B₂LaRu₃ (P6/mmm, #191) by r²SCAN => V/N 13.6 Å3/atom; vs lab value: volume = 13.63 Å³/atom (diffraction)